We ran PBEsol on defect chalcopyrite Ga2CdTe4 and found that its formation energy is -0.33 eV/atom.

When cubic CrMo3 intermetallic (Fm-3m, #225) is calculated with PBE, the formation energy is 0.05 eV/atom.

We ran PET-OMat-S (machine-learned potential) on cubic CoTi intermetallic (Pm-3m, #221) and found that its formation energy is -0.40 eV/atom. In experiments on it, the formation enthalpy is -82.6 kJ/mol (298 K, direct synthesis calorimetry).

When chalcopyrite CuGaSe2 (I-42d) is calculated with PBE+D3(BJ) (remark: doubtful: it includes the strain energy of another functional's geometry), the formation energy is -0.43 eV/atom. In the lab, it shows a formation enthalpy of -316.6 kJ/mol.

When SbTaS2Se2 (P-6m2) is calculated with r2SCAN (remark: doubtful: it includes the strain energy of another functional's geometry), the formation energy is -0.39 eV/atom.

We ran MACE-MPA-0 (machine-learned potential) on monoclinic Nb4V2C3 (niobium vanadium carbide) (C2/m, #12) and found that its formation energy is -0.46 eV/atom.

When cubic CsRbW4O12 (cesium rubidium tungsten oxide) (F-43m, #216) is calculated with PBE (remark: doubtful: it includes the strain energy of another functional's geometry), the formation energy is -2.23 eV/atom.

When monoclinic AlIn2N2As (Cm, #8) is calculated with SevenNet-0+D3(BJ) (machine-learned potential), the formation energy is -0.16 eV/atom.